Computed values

(010) SnHfLu₂S₆ surface (space group Pmc2₁) by r2SCAN+rVV10 -> surface energy 0.2 J/m2
NaMg6AlGe3O13(OH)F (space group P-1) by r²SCAN -> calculated density 3.66 g/cc, formation energy ΔEcp relative to the most competing phases 47 meV per atom, E_coh 5.12 eV/atom
(012) Ti₄GeSi₃ surface (space group P2₁/m) by r²SCAN -> surface energy 1.7 J/m2
Cs2Sr4Te5 (space group P-3m1) by r2SCAN+rVV10 -> formation energy per atom -1.7 eV/atom
scheelite-type hafnium silicate by HSE06 -> calculated band gap 6.7 eV; vs experiment: HfSiO4 (amorphous): band gap = 6.0 eV
Al₂Be₂Ba₂O₇ (space group P312) by HSE06 -> calculated band gap 5.5 eV
Sn₂CoFe (space group P2/m) by r²SCAN -> formation energy per atom 0.1 eV/atom
AlPd₂Sr₂ (space group Fdd2) by r²SCAN -> mean atomic volume 25 Å3/atom; vs experiment: volume = 24.52 Å³/atom (293 K, diffraction)
FeMg₃GeO₆ (space group C2) by HSE06 -> net magnetization 0.0 μB/atom
Mo₃Ni₂O₁₁ (space group P1̄) by r2SCANh -> maximum local moment m_max 1.68 μ_B, magnetic polarization J 0.00 T, lowest energy among non-FM spin configurations, referenced to FM -10 meV per magnetic atom
Ca₂HgO₄ (space group R3̄m) by r²SCAN -> mean atomic volume 16 Å3/atom
Mg6SbPN2 (space group Fm-3m) by r²SCAN -> net magnetization 0.0 μB/atom
BeGaAlGeN4 (space group Pc) by r²SCAN -> calculated smallest direct band-gap energy Eg,dir 3.89 eV
(0001) Ta₅MgN₆ surface (space group P6₃/mmc) by r²SCAN -> surface energy 2.7 J/m2
(101) SnNiTb surface (space group Pnma) by r²SCAN -> r2SCAN-calculated energy of nondissociative adsorption of CH₄ -0.28 eV
ThGa₂Na₂Si₃O₁₂ (space group I4₁/acd) by r²SCAN -> G 82 GPa, Young's modulus E 211 GPa
MoTa₈Sr₁₅O₂₄N₈ (space group P1) by r²SCAN -> calculated density 6.73 g/cc, formation energy ΔEcp relative to the most competing phases 106 meV per atom, E_coh 6.27 eV/atom
lanthanum niobate (LaNbO₄) (space group I4₁/amd) by evGW0 -> calculated band gap 6.8 eV; vs experiment: LaNbO4 (monoclinic fergusonite, C2/c): band gap = 4.35 eV (powder, UV-vis diffuse reflectance)
ZrScLa₂N₄ (space group Imma) by r²SCAN -> mean atomic volume 15 Å3/atom
Ga₂MgGeN₄ (space group Pmn2₁) by r²SCAN -> r2SCAN electronic dielectric constant 5.04
Sr2Ca(BO3)2 (space group C2/m) by r2SCAN+U, at the ground state's structure -> estimated EC − E_5d(Ce³⁺) 0.98 eV
Ta₇Y₃O₂₂ (space group P312) by HSE06 -> mean atomic volume 13 Å3/atom
PtGe2 (space group Fm-3m), (111) surface by learned potential, on a structure that it relaxed and DFT didn't -> ML-potential ΔE_ads(CO) on the ML-relaxed, not DFT-relaxed, structure -0.12 eV
CaCoSi2 (space group R-3m), (0001) surface, another cut by r²SCAN -> electron work function 2.7 eV
Al₇IrRe₅ (space group I4mm) by PBEsol -> G 113 GPa, Young's modulus E 290 GPa
zinc tungstate (ZnWO₄) (space group F4̄3m), (110) face by r²SCAN -> E_vac − E_VBM 8.4 eV
Bi₄Te₅S (space group Cm) by r2SCAN+rVV10 -> net magnetization 0.0 μB/atom
(0001) VHfO₃ surface (space group R3̄) by r²SCAN -> E_vac − E_VBM 3.3 eV
Ga₃CuP₂Se₂ (space group P4̄m2) by HSE06 with spin-orbit coupling where it matters, averaged at 300 K, over all directions -> average hole effective mass (HSE06) 0.69 m₀
NbCuF₈ (space group P1̄) by r2SCAN+rVV10 -> mean atomic volume 13 Å3/atom
Sc₂ON (space group I4₁/amd) by PBEsol -> formation energy per atom -2.7 eV/atom
ThPdSe₂ (space group P2₁/c) by HSE06 -> calculated band gap 1.2 eV